Compound, Symmetry, Case, Functional, Remark, Result, observed
CuScSiO4, I212121, at 3 GPa, DFT-PBEsol, doubtful: it relaxed to a cell whose proportions differ from the given one's by over 8%, electron effective mass m* 0.56 m0, -
In2Au, #160, under uniaxial strain of -1.5% in the [0001] direction, DFT-PBE, -, computed VBM–CBM gap 0.00 eV, "unstrained In2Au (Fm-3m): band gap = 0 eV (a metal, no gap)"
Ni2Si (dinickel silicide), #189, -, MACE-MPA-0 (machine-learned potential), -, mean atomic volume 11.0 A^3/atom, Ni2Si (P63/mmc): volume = 10.22 Å³/atom (diffraction)
WS2 (tungsten disulfide), #194, under uniaxial strain of +3% in the [1-100] direction, PET-OMat-S+D3(BJ) (machine-learned potential), without LO-TO splitting, maximum zone-center phonon frequency (no LO-TO splitting) 432 1/cm, "WS2 (P63/mmc): highest zone-centre phonon = 438 cm⁻¹ (at 300 K, by infrared reflectance, on a pressed pellet)"
Na3Ca2Cl7, I4/mmm, -, DFT (LDA), -, electron effective mass m* 0.51 m0, -
ordered PbS0.2Se0.8, #71, under uniaxial strain of +2.4% in the [001] direction, mBJ, -, electron effective mass m* 0.20 m0, -
ordered Sn0.5Ge0.5, #156, -, DFT (r2SCAN), -, "C44 27.79 GPa; ν_H 0.259; empirically estimated Vickers hardness 4.547 GPa; speed of sound (longitudinal, polycrystalline) 4.104 km s⁻¹; S-wave velocity of the polycrystalline material 2.340 km s⁻¹; elastic-constant Debye temperature T_D 252.3 K", -
Cs2NaSbCl6 double perovskite, Fm-3m, -, optB88-vdW, -, mean atomic volume 31.3 A^3/atom, -
Ga2Ag2Ce, #139, -, PET-OMat-S (machine-learned potential), -, mean atomic volume 20.9 A^3/atom, -
Pt3Li3ZnSn, Pmm2, -, DFT (LDA), -, computed VBM–CBM gap 0.00 eV, -
SiSSe, P3m1, -, DFT-PBEsol, doubtful: it includes the strain energy of another functional's geometry, formation energy -0.49 eV per atom, -
InSc2YN4, #119, (001) in-plane biaxial strain of +2%, PET-OMAD-S+D3(BJ) (machine-learned potential), -, mean atomic volume 12.4 A^3/atom, -